DFT results

Formula; Symmetry; Case; Method; Remark; Result; expt.
bcc Fe; -; (111) facet, d_slab = 7.2 Å; DFT-PBEsol; -; "average nearest-neighbour interatomic distance 2.336 Å; slab thickness d between the centres of the outermost atoms 6.202 Å"; -
HfZrS2Se2; Cm; -; DFT (LDA); -; computed lowest direct bandgap 0.362 eV; -
H2P2ZrO6; P-3m1; sheet, 1-layer-thick film; PBE+D3(BJ); -; cleaving energy 0.29 J m⁻²; -
hcp Pt; P63/mmc; (11-20) surface, 8.3 Å film; DFT-PBE; -; surface formation energy 1.82 J m⁻²; Pt (Fm-3m): mean surface energy = 2.49 J/m² (by extrapolating the liquid's surface tension to 0 K)
MnFeNi; P3m1; (11-20) facet, d_slab = 4.9 Å; DFT-PBEsol; doubtful; work function Φ 4.56 eV; -
NbWSe2Te2; P-6m2; point defect Ta_W, doped with 11.1% tantalum; DFT-PBE; doubtful; near-Fermi-level density of states (DOS, window half-width ≈ 0.4 eV) 0.538 states/eV per atom; -
MnFe; P4/mmm; (110) facet, d_slab = 6.9 Å; MEAM (force field); -; surface formation energy 1.93 J m⁻²; -
eta-AuSn4; Ccce; (001) surface, 6.7 Å film; DFT-PBE; -; work function Φ 3.98 eV; -
Rb2ClBr; P4/mmm; -; DFT-PBE; -; computed VBM–CBM gap 4.08 eV; -
cubic Laves phase HfZn2; -; point defect Zr_Hf, site fraction 1/8; DFT (r2SCAN); doubtful; near-Fermi-level density of states (DOS, window half-width ≈ 0.4 eV) 0.864 states/eV per atom; -
D022 TaAl3; -; (100) facet, d_slab = 5.8 Å; DFT-PBE; -; surface formation energy 1.99 J m⁻²; -
In; -; (001) film, approximately 12 Å thick, with Ti on the outermost In sites; DFT-PBEsol; doubtful; near-Fermi-level density of states (DOS, window half-width ≈ 0.2 eV) 1.196 states/eV per atom; -